{"formula": "Rb2Ge3Te5", "sg": "C2/m", "xc": "PBEsol", "atomic volume [Å3/atom]": 35.0}
{"formula": "orthorhombic Mn1 Pd2", "sg": "#69", "xc": "r2SCAN", "atomic volume [Å3/atom]": 14.8}
{"formula": "tetragonal Bi1 Ni6 Sc1", "sg": "#123", "xc": "r2SCAN", "atomic volume [Å3/atom]": 13.0}
{"formula": "monoclinic Ca2 O8 V3", "sg": "#12", "xc": "HSE06", "atomic volume [Å3/atom]": 12.0}
{"formula": "orthorhombic Hf3 N8 Ta5", "sg": "#38", "xc": "TM", "atomic volume [Å3/atom]": 10.9}
{"formula": "L12 TaCo3", "sg": "Pm-3m", "case": "+3% uniaxial strain along [111]", "lab value": "unstrained TaCo3 (Pm-3m): volume 12.36 Å³/atom (diffraction)", "xc": "PBEsol", "atomic volume [Å3/atom]": 11.7}
{"formula": "orthorhombic Al6 Co5", "sg": "#71", "xc": "PBEsol", "atomic volume [Å3/atom]": 12.1}
{"formula": "rhombohedral Cu6 Sn1", "sg": "#166", "xc": "HSE06", "atomic volume [Å3/atom]": 13.5}
{"formula": "α-calcium fluoride", "case": "uniaxially strained by +0.5% along [111]", "lab value": "unstrained CaF2 (Fm-3m): volume 13.59 Å³/atom (diffraction)", "xc": "MACE-MPA-0 (machine-learned potential)", "atomic volume [Å3/atom]": 14.1}
{"formula": "cubic barium zirconate", "case": "(110) in-plane biaxial strain of -1%", "lab value": "unstrained BaZrO3 (Pm-3m): volume 14.73 Å³/atom (diffraction)", "xc": "r2SCAN", "atomic volume [Å3/atom]": 14.7}
{"formula": "tetragonal As4 Mg2 Si1 Sn1", "sg": "#82", "case": "(100) in-plane biaxial strain of -2%", "xc": "HSE06", "atomic volume [Å3/atom]": 24.9}
{"formula": "CoSe", "sg": "Fm-3m", "lab value": "CoSe (P63/mmc): volume 15.12 Å³/atom (diffraction)", "xc": "MACE-MPA-0 (machine-learned potential)", "atomic volume [Å3/atom]": 15.7}